Formula  Symmetry  System  Method  Remark  Result  expt.
Zr6AlO  R-3  (11-20) surface, 4.2 Å film  HISS  -  calculated band gap Eg 0.00 eV  -
InCu2Mn  Fm-3m  (110) slab, 8.6 Å film  r2SCAN+rVV10  -  surface formation energy 1.42 J m-2  -
Ru2BiLaO6  R3  neutral vacant Ru site (site 2 of 2), 30-atom cell, from the pure elements  SevenNet-l3i5 (machine-learned potential)  doubtful: the cell, or its vacuum, may be too small for this result  E_f -1.22 eV  -
SnMgSr  Pnma  (010) slab, 9.7 Å film  HSE06 hybrid DFT  -  calculated Eg (direct) 0.409 eV  -
GaPd2Mg  Fm-3m  (110) slab, 4.4 Å film  DFT-LDA  -  E_vac − EF 4.34 eV  -
TaCr3Cu2S8  R-3m  Ni-for-Cr substitution, 1 in 6  r2SCAN meta-GGA  not the ground state  substitution energy E_sub 2.02 eV  -
SnPd2Ca  -  film with its surfaces parallel to the (100) planes, about 8 Å thick (on the ordered crystal's own axes), with Al for the outermost Sn  DFT (PBEsol)  -  density of states within about 0.2 eV of the Fermi energy 0.471 states/eV per atom  -
MnTl2SiSe4  I-42m  -  DFT (PBEsol)  not the ground state  elastic stiffness constant C44 11.54 GPa; maximum local spin moment 4.231 μ_B; Voigt-Reuss-Hill Poisson ratio ν_VRH 0.317; longitudinal wave velocity of the polycrystalline aggregate 2.738 km/s; transverse acoustic velocity vT in polycrystalline form 1.419 km/s; Debye temperature from elastic wave velocities 161.3 K  -
YAg8Al4  C2/m  In substituting for Al, 1 in 8  DFT (PBEsol)  -  lattice parameter along the a axis 10.66 Å; b 9.204 Å; lattice parameter c 5.345 Å; mean distance between the dopant and its 10 nearest neighbours 2.792 Å; relative change in mean atomic volume 1.745 %  -
NiPt5As  Pmmm  Zn-for-As substitution, 1 in 4  HSE06 hybrid DFT  doubtful: the run may have ended in a false, metastable or unconverged electronic or spin state  substitution energy E_sub 0.22 eV  -
VLiRb2S4  Fddd  (010) slab, 9.8 Å film  DFT (PBEsol)  -  E_vac − E_VBM 5.09 eV  -
Cu6AuMn  P-6m2  neutral vacant Cu site (site 1 of 2), 24-atom cell  r2SCAN meta-GGA  not the ground state  density of states within about 0.4 eV of the Fermi energy 0.361 states/eV per atom; electron spin polarization in an energy window around EF -12.84 %; total magnetic moment per cell 12.78 μ_B; maximum local spin moment 4.177 μ_B  -
ZnAu2Mn  -  film with its surfaces parallel to the (110) planes, about 9 Å thick, with Pt for the outermost Au  HSE06 hybrid DFT  -  total magnetic moment per atom 1.16 μ_B/atom  -
Ti3Se5Te  P31m  -  BEEF-vdW  -  density of states within about 0.4 eV of the Fermi energy 0.435 states/eV per atom  -
WZrGe  Pnma  -  SevenNet-0 (machine-learned potential)  doubtful: it relaxed to a cell whose proportions differ from the given one's by over 8%  Hill shear modulus 38.65 GPa; Young's modulus E in the Hill approximation 107.6 GPa; Voigt-Reuss-Hill Poisson ratio ν_VRH 0.392; longitudinal wave velocity of the polycrystalline aggregate 4.496 km/s; transverse acoustic velocity vT in polycrystalline form 1.898 km/s; Debye temperature from elastic wave velocities 244.1 K  -
LuNaSe2  R-3m  (11-20) slab, 8.0 Å film  TASK  -  calculated Eg (direct) 3.503 eV  -
Ga4ZnBa2Si3  P-4m2  neutral vacant Si site (5-fold site), 30-atom cell  r2SCAN meta-GGA  -  mean radial shift ⟨Δr⟩ of the defect's first neighbours (negative if inward) -0.043 Å; maximum host-atom displacement Δr_max 0.086 Å  -
Hf9TaNb2O3  P-3m1  -  AM05  -  density of states within about 0.4 eV of the Fermi energy 0.683 states/eV per atom  -
La2NiSn4  Amm2  -  PET-OMat-S (machine-learned potential)  -  formation energy -0.68 eV per atom  -
AuAg5La2Ca  Amm2  -  vdW-DF2  -  density of states within about 0.4 eV of the Fermi energy 0.692 states/eV per atom  -
Al2NbZr3C2  P3m1  (11-20) slab, 4.8 Å film  DFT (PBEsol)  -  density of states within about 0.2 eV of the Fermi energy 0.712 states/eV per atom  -
Nb2HfTe6  C2/m  -  PET-OMat-S (machine-learned potential)  doubtful: it includes the strain energy of another functional's geometry  formation energy -0.55 eV per atom  -
Cd5ZnS4Se2  Pmm2  -  HSE06 hybrid DFT  -  lattice parameter along the a axis 4.154 Å; b 12.54 Å; lattice parameter c 5.903 Å; density 4.932 g/cm3; ⟨dNN⟩ 2.512 Å; mean Se–neighbor distance (4 nearest neighbors) 2.599 Å  -
AlGa2N3  Cc  neutral vacant N site (site 1 of 3), 36-atom cell  DFT (PBEsol)  -  calculated largest eigenvalue gap in the neighborhood of the Fermi level 2.359 eV; calculated HOMO-LUMO energy gap ΔEHL 0.000 eV  AlGa2N3 (alloy, P63mc): band gap = 4.09 eV (film, photoluminescence peak)